Simulation summary

1. monoclinic Ga2 O4 Sr1 in P21/c, No. 14: LDA electronic permittivity 3.45
2. monoclinic Li1 O8 V3 in P21/m, No. 11: PBE highest phonon at Γ with LO-TO splitting 1028 cm⁻¹
3. zinc-blende CuF: rev-vdW-DF2 formation energy -0.85 eV per atom
4. monoclinic CdSiO3: PBE+D3 volume 12.9 Å³ per atom; vs observed: volume 12.62 Å³/atom (293 K, diffraction)